compound & space group & expt. & functional & result \\
\hline
rock-salt strontium monotelluride & - & bulk modulus 39.5 GPa (powder) & OFR2 & bulk modulus 37 GPa \\
Pd2Si & P-62m & Debye temperature 337 K (calorimetric, low-temperature specific heat) & OFR2 & longitudinal speed of sound 5.30 km/s; transverse speed of sound 2.38 km/s; Debye temperature 324 K \\
orthorhombic Cs2ZnGe3Se8 & P212121 & volume 30.14 Å³/atom (293 K, diffraction) & r2SCAN+D4 & volume 30.6 Å³ per atom \\
P-phase NaNbO3 & Pbcm & band gap 3.48 eV & r2SCANh & theoretical band gap 3.74 eV \\